When the (11-20) w-indium nitride surface (5.3-Å-thick slab) is calculated with PBE+D4 (remark: doubtful: it includes the strain energy of another functional's geometry), the E_surf is 1.68 J/m2. We ran HSEsol on a (101)-oriented slab of InRbTe2 (t ≈ 8 Å, outermost Rb atoms replaced with Au) and found that its E_vac − E_CBM is 3.94 eV. When Hf3Zr3N4O6 [Cm] is calculated with HSE06 hybrid DFT, the calculated largest E_g near the Fermi energy is 4.085 eV and the calculated occupied-unoccupied gap is 4.085 eV. We ran PET-MAD-S 1.6+D3(BJ) (machine-learned potential) on Hf3Zr2S10 [C2/m] and found that its minimum optical phonon frequency ω_min at the Γ point (imaginary modes negative) is 48.11 cm-1. We ran HSE06@PBE on a free-standing 2D crystal of GaInSeTe [R3m, no. 160] (1-layer slab) and found that its calculated E_g is 2.37 eV. We ran DFT (PBE) on the (11-20) AlGaO3 surface [R3c, no. 161] (7.3-Å-thick slab) and found that its calculated E_g is 2.26 eV. Experimentally, AlGaO3 (alloy, R-3c) has a band gap of 6.45 eV (film, XPS energy-loss onset). We ran DFT (PBEsol) on a neutral Sb vacancy in AuSb2 [Pa-3] (24-atom cell) and found that its density of states within about 0.4 eV of the Fermi energy is 0.476 states/eV per atom. We ran DFT (PBEsol) on Cd substituting for Al (next to 4 P) in Al4P3As [Amm2] (under -1.2% of biaxial strain in the (001) plane, 1 in 16) (remark: doubtful: it includes the strain energy of another functional's geometry) and found that its substitution energy E_sub is 1.80 eV.